PET-OMat-S (machine-learned potential) run on Cd3 Mg2 Se4 Te1 in Cm finished: softest optical mode frequency at q = 0 (negative if unstable) = 39.22 cm-1
PET-OMat-S (machine-learned potential) run on Co2 Mn3 Pt1 Sb3 in P3m1 finished: heat of formation = -0.2 eV atom⁻¹
revPBE+D3(BJ) run on ordered Ga₀.₅Al₀.₅N in P3m1, +3% equibiaxial strain in (0001), other strain components zero finished: calculated band-gap energy = 2.4 eV
PBEsol run on Co1 Ge1 Ni3 Si3 in Pm finished: density of states within about 0.2 eV of the Fermi energy = 0.278 states/eV per atom
MACE-MPA-0 (machine-learned potential) run on O3-NaVS₂ in R3̄m (remark: not the ground state) finished: mean atomic volume = 18 Å^3/atom [experiment: NaVS2 (R3m): volume = 16.98 Å³/atom (diffraction)]
PET-OMAD-S (machine-learned potential) run on HfZrO4 in Pc, +1.6% biaxial strain in the (001) plane finished: elastic strain energy = 7.320 meV atom⁻¹, half-trace of the in-plane stress tensor (compression negative) = 6.735 GPa
r²SCAN+rVV10 run on C6 Os2 Rb1 in Fd3̄m finished: density of states within about 0.4 eV of the Fermi energy = 0.379 states/eV per atom
r2SCAN run on ordered In₀.₇₅Al₀.₂₅N in Cm, +1.5% equibiaxial strain in (001), other strain components zero finished: mh* (harmonic average over directions) = 0.269 m_0, elastic strain energy = 6.356 meV atom⁻¹, half-trace of the in-plane stress tensor (compression negative) = 4.929 GPa